DFT results

formula & symmetry & case & functional & remark & result & experimental value \\
\hline
GaSbP6 & R3m & +2% biaxial strain in the (0001) plane & DFT-LDA & - & N(E) within ~0.2 eV of E_F 0.186 states/eV per atom & - \\
LiPtF₆ & R3̄ & (0001) plane strained biaxially by +0.75% & DFT (PBE) & - & atomic volume 13.0 Å³ per atom & - \\
In₂AlAsSb₂ & Imm2 & (001) plane strained biaxially by -1.5% & DFT (PBE) & - & maximum first-shell As–neighbour separation r_max 2.704 Å; lattice strain Δd/d_0 of the (001) planes 1.544 % & - \\
Sc₂Fe₃Ga & P6₃/mmc & - & DFT (PBE) & - & computed band gap E_g 0.00 eV & - \\
rock-salt zirconium(III) nitride & Fm3̄m & under 7.5 GPa & DFT (PBE) & - & atomic volume 11.8 Å³ per atom & ZrN (Fm-3m) at ambient pressure: volume 11.99 Å³/atom (diffraction) \\
Sm₂Fe₃Ge & P6₃/mmc & - & DFT (PBE) & - & ΔE_f -0.20 eV per atom & - \\
CaAgCoAs2 & I-4m2 & -1.5% biaxial strain in the (110) plane & PET-OMat-S (machine-learned potential) & not the ground state & atomic volume 18.8 Å³ per atom & - \\
Al₂PSb & R3m & ordered Pm structure with 50% unlike-atom pairs & DFT (PBEsol) & - & lattice constant a 4.114 Å; lattice parameter c 20.13 Å; D_calc 3.485 g/cm³; mean nearest-neighbor separation 2.449 Å & - \\